At the PET-MAD-S 1.6 (machine-learned potential) level, a neutral Ti vacancy (site 3 of 3) in Ti3MoSi4 (space group Pmmm) (under -1.5% of biaxial strain in the (010) plane (on the ordered crystal's own axes), 32-atom cell, from the pure elements) shows a formation energy of 1.7 eV.

According to DFT (LDA), the (110) RuCoGa₂ surface (space group P4/mmm, No. 123) (4.1 Å thick) has an E_surf of 2.1 J/m^2.

According to DFT (LDA), the (010) surface of BiSb3Se2Te4 (space group Cm) (6.3 Å film) has a calculated bandgap energy of 0.6 eV.

According to DFT-PBEsol, the (110) Hf₂CN surface (space group P4/mmm, No. 123) (4.5 Å thick) has a nearest-neighbor distance averaged over all atoms of 2.203 angstrom, a height difference between the highest and lowest nuclei in the film of 2.369 angstrom and a shortest interatomic contact of 2.165 angstrom.

At the DFT-PBEsol level, Si substituting for Ga (site 1 of 2) in GaAl2Sb3 (space group P3m1) (1 in 6) (remark: doubtful) shows a net spin magnetic moment per cell of 0.324 μ_B and a largest on-site spin moment of 0.027 μ_B.

According to DFT-PBE, NiCuAl3 (space group P3m1) (remark: doubtful: it includes the strain energy of another functional's geometry) has a formation enthalpy of -0.4 eV per atom.

According to LAK, the (001) perovskite magnesium metagermanate surface (space group Pnma, No. 62) (7.4 Å thick) has a calculated bandgap energy of 2.6 eV. In experiments on bulk MgGeO3 (Pbca), the optical gap is 5.68 eV (polycrystal, 295 K, diffuse reflectance).

At the PET-OMAD-S (machine-learned potential) level, In₂AlSbAs₂ (space group P3m1, No. 156) shows a volume per atom of 28 A^3/atom.

According to DFT-PBEsol, a Cd dopant on a Zn site (Cd_Zn) in ZnAl₃C₃ (space group R3m, No. 160) (14.3% Cd-doped) has a length of lattice vector a of 3.383 angstrom, a c lattice constant of 25.00 angstrom, a mean distance between the dopant and its 4 nearest neighbours of 2.304 angstrom and a change in average atomic volume of 1.249 %.

According to WC, the (001) surface of ZrGeO4 (space group I41/a) (10.5 Å film) has a conduction band minimum below the vacuum level of 3.6 eV.

At the DFT (LDA) level, a sheet of CdCoBr₄ shows a work function Φ of 6.1 eV.

At the DFT-PBEsol level, the (11-20) surface of FeCo3 (space group P-6m2) (6.1 Å film) shows a density of states within about 0.2 eV of the Fermi energy of 0.972 states/eV per atom and a largest on-site spin moment of 2.851 μ_B.

At the DFT-PBEsol level, the (100) surface of Ba2CdAs2 (space group Cmc21) (9.1 Å film) shows a conduction band minimum below the vacuum level of 2.9 eV.

According to SevenNet-0 (machine-learned potential), ordered Cd₀.₂₅Zn₀.₇₅O (space group Cm, No. 8) has a formation enthalpy of -1.3 eV per atom.

According to DFT-PBE, a (111) film of copper (Cu) (around 8 angstroms thick, outermost copper swapped out for palladium) has a calculated bandgap energy of 0.0 eV.

According to PBE+D3(BJ), a sheet of VSnS₂Se₂ (space group C2/m, No. 12) (2L) has a work function Φ of 5.6 eV.

At the DFT-r2SCAN level, a N dopant on a C site (N_C) in 3C-silicon carbide (site fraction 1/16) (remark: doubtful: it includes the strain energy of another functional's geometry) shows a substitutional energy of -0.4 eV.

According to MACE-MPA-0 (machine-learned potential), ScGe₂SbSe₅ (space group P3m1, No. 156) (remark: doubtful: it includes the strain energy of another functional's geometry) has a formation enthalpy of -0.6 eV per atom.

At the DFT (LDA) level, a sheet of CdI2-type platinum dioxide (4L) shows a valence band maximum below the vacuum level of 7.4 eV.

At the revPBE+D3(BJ) level, BiSb₅Te₉ (space group P1, No. 1) shows a calculated highest occupied to lowest unoccupied eigenvalue gap of 0.191 eV.

According to DFT-PBE, the (112̄0) CaAl₂Si₂ surface (space group P3̄m1, No. 164) (6.2 Å thick) has a nearest-neighbor distance averaged over all atoms of 2.592 angstrom, a height difference between the highest and lowest nuclei in the film of 4.546 angstrom and a shortest interatomic contact of 2.465 angstrom.

At the DFT-r2SCAN level, CsCl-type cobalt aluminide (remark: doubtful: it includes the strain energy of another functional's geometry) shows a formation enthalpy of -0.5 eV per atom. As measured, it has a formation enthalpy of -108 kJ/mol.

According to WC, the (112̄0) Ga₂CO surface (space group P3m1, No. 156) (9.9 Å thick) (remark: doubtful) has a density of states within about 0.2 eV of the Fermi energy of 0.077 states/eV per atom.

According to DFT (LDA), TlPb (space group R3̄m, No. 166) has a density of states within about 0.2 eV of the Fermi energy of 0.439 states/eV per atom and a mean magnitude of the group velocity on the Fermi surface of 11.72 10⁵ m/s.

At the DFT-PBEsol level, LaScTaNbO₈ (space group Cm, No. 8) (remark: doubtful) shows a directionally averaged hole effective mass (harmonic mean) of 3.917 m_e.

At the DFT-PBE level, the (101̄0) PbCdSSe surface (space group P6₃mc, No. 186) (3.6 Å thick) shows a valence band maximum below the vacuum level of 5.1 eV.

According to DFT-PBE, VRuO₄ (space group P2₁/c, No. 14) has a density of states within about 0.4 eV of the Fermi energy of 0.808 states/eV per atom.

According to PET-OMat-S (machine-learned potential), Ta₄Co₈Al₃Ag (space group I4/mmm, No. 139) has a formation enthalpy of -0.2 eV per atom.

According to DFT-PBEsol, neutral interstitial C (Cᵢ) in MoZn₇ (space group Fm3̄m, No. 225) (supercell size: 32 atoms) has a density of states within about 0.4 eV of the Fermi energy of 0.252 states/eV per atom.

According to DFT-PBE, a Sn dopant on an As site (Sn_As) in ilmenite-type lithium metaarsenate (space group R3̄, No. 148) (12.5% Sn-doped) has a length of lattice vector a of 4.963 angstrom, a c lattice constant of 14.51 angstrom, a mean distance between the dopant and its 6 nearest neighbours of 2.073 angstrom and a change in average atomic volume of 2.948 %.

According to DFT (LDA), a neutral missing Te atom (v_Te) (next to 2 Hg and 2 Zn) in CdHg₂Zn₂Te₅ (space group Cm, No. 8) (relative to the pure elements, supercell of 30 atoms) has a formation energy of 2.0 eV.

According to PBE0, ordered Mg₀.₆Zn₀.₄O (space group R3̄m, No. 166) has a calculated largest E_g near the Fermi energy of 5.000 eV and a calculated highest occupied to lowest unoccupied eigenvalue gap of 5.000 eV.